Computed values

According to PBEsol+SOC, Cs3TcO4 (I-42m) has a calculated bandgap energy of 0.69 eV. According to M06-SX, TaS2 (R-3m) has a calculated bandgap energy of 0.00 eV. According to hybrid DFT (HSE06), Mn5HgS4Se2 (P3m1) has a calculated bandgap energy of 1.17 eV. At the r2SCANh level, AgAuGa2Se4 (I-4) (ε_[100] = +2.25%, uniaxial) (remark: doubtful: the step to a band edge, which was taken from another method's bands, may not hold here) shows a calculated bandgap energy of 0.65 eV. According to DFT (PBEsol), Li8SF6 (R-3) has a calculated bandgap energy of 4.85 eV. At the hybrid DFT (HSE06) level, CoReAs2 (P63/mmc) shows a calculated bandgap energy of 0.00 eV. According to DFT (r2SCAN), Ba2AsTaO6 (Fm-3m) (remark: doubtful: two programs disagree under PBEsol) has a calculated bandgap energy of 2.58 eV. At the WC level, Na5InF8 (R-3m) (started as R-3m) shows a calculated bandgap energy of 4.60 eV. At the HSE06+D3 level, 1T-HfS2 (P-3m1) (+1% uniaxial strain along [0001]) shows a calculated bandgap energy of 1.97 eV. When unstrained HfS2 (P-3m1) is measured, the band gap is 1.9 eV. According to WC, Hf4Mo (R-3m) has a calculated bandgap energy of 0.00 eV. According to r2SCAN0, LiNbRhAl (F-43m) has a calculated bandgap energy of 1.38 eV. At the HSE12s level, Cd2ZnS2Te (P3m1) (+1.5% uniaxial strain along [1-100]) shows a calculated bandgap energy of 0.54 eV. At the hybrid DFT (HSE06) level, Au4Ag2Bi3 (C2/m) shows a calculated bandgap energy of 0.00 eV. According to DFT (r2SCAN), Ti2Si2O7 (C2/m) (+2.25% [010] uniaxial strain, lateral dimensions fixed) (remark: doubtful: it relaxed to a cell whose proportions differ from the given one's by over 8%) has a calculated bandgap energy of 0.50 eV. At the TASK level, SnBi4S7 (Cm) (ε_[100] = -1.5%, uniaxial) shows a calculated bandgap energy of 1.14 eV. At the hybrid DFT (HSE06) level, BaGeAs2O8 (C2/m) (biaxially strained by +1.6% in the (001) plane, cell otherwise fixed) shows a calculated bandgap energy of 4.77 eV. According to DD-r2SCANH, BaMg2Si2O7 (C2/c) (ε_[100] = +1%, uniaxial) has a calculated bandgap energy of 8.56 eV. According to TM, LiTaPt2 (P4/mmm) has a calculated bandgap energy of 0.00 eV. According to LAK, Hf4SnS3Se7 (P3m1) (+1.6% uniaxial strain along [1-100]) has a calculated bandgap energy of 0.73 eV. At the DFT-LDA level, Kr (Fm-3m) shows a calculated bandgap energy of 6.84 eV. When Kr (solid, Fm-3m) is measured, the band gap is 11.6 eV (single crystal). At the SOGGA level, Sn2PtTe6 (P-3m1) (-3.6% biaxial strain in the (10-10) plane, other dimensions held) shows a calculated bandgap energy of 0.00 eV. According to PBEsol+DMFT, YInMn2O7 (Imma) has a calculated bandgap energy of 2.19 eV. According to OFR2, Sc2TiNbGe2 (P-4m2) has a calculated bandgap energy of 0.00 eV. At the r2SCAN+SOC level, Y4Si5Ge3 (C2) (on the lattice of Y4Sn3Si5) shows a calculated bandgap energy of 0.00 eV. According to DFT (r2SCAN), Sc2Cu6Ge (C2/m) (pressure: 6 GPa) has a calculated bandgap energy of 0.00 eV. According to hybrid DFT (HSE06), Ag2Hg2TiS4 (I-42m) (remark: doubtful: it relaxed to a cell whose proportions differ from the given one's by over 8%) has a calculated bandgap energy of 0.00 eV. At the hybrid DFT (HSE06) level, HfPd2CoSi4 (Pm) shows a calculated bandgap energy of 0.00 eV. At the rev-vdW-DF2 level, TiS3 (P2_1/m) (applied [010]–[001] shear of +1.5%) shows a calculated bandgap energy of 0.26 eV. Experiment gives TiS3 (P21/m) an optical gap of 1.07 eV (at an unstated temperature, from the photocurrent's spectrum, on interconnected ribbons). According to r2SCAN+D3(BJ)+SOC, C4H4TlI3N2 (P-1) (+1.5% [010] uniaxial strain, lateral dimensions fixed) has a calculated bandgap energy of 2.07 eV. According to HSEsol, CuAgGeS3 (Cm) (under biaxial strain of -0.75% in the (001) plane) has a calculated bandgap energy of 0.63 eV. At the optB88-vdW level, CdZnO2 (P3m1) shows a calculated bandgap energy of 0.00 eV. At the hybrid DFT (HSE06) level, USb2 (Pnma) shows a calculated bandgap energy of 0.00 eV. Measurements on USb2 (P4/nmm) find a band gap of 0 eV (a metal, no gap).